DFT results

## HoBi2O4Cl [P4/mmm]
HSE06 results
V/N: 17 Å³ per atom
lab value: volume = 16.46 Å³/atom (diffraction)

## Hf₂PtNiSi₂ [No. 160]
PBEsol results
remark: without LO-TO splitting
highest phonon wavenumber at q = 0 (without LO–TO splitting): 316 cm⁻¹

## Sr₂CuF₆ [No. 64], uniaxial strain ε = -0.5% along [100]
HSE06 results
net magnetic moment μ: 0.1 Bohr magnetons per atom

## ZrW₂NbC₄ [No. 12], under biaxial strain of +0.8% in the (001) plane
PET-OMat-S (machine-learned potential) results
strain energy Es: 2.515 meV atom⁻¹
mean in-plane stress σ∥ (positive = tensile): 4.542 GPa

## Li₈Cu [No. 139], under biaxial strain of -2% in the (100) plane
r2SCAN results
remark: doubtful
cell parameter along the c axis: 4.049 angstrom
maximum distance from Cu to its first-shell neighbors: 2.879 angstrom

## MnIr₃O₈ [No. 166]
HSE12s results
remark: doubtful
max. atomic spin moment ms: 3.642 μ_B

## Ti₂NiZn₅ [No. 139], under biaxial strain of +1% in the (110) plane
r2SCAN results
V/N: 14 Å³ per atom

## BeAg₂GeSe₄ [No. 5]
r2SCAN results
calculated energy band gap: 1.1 eV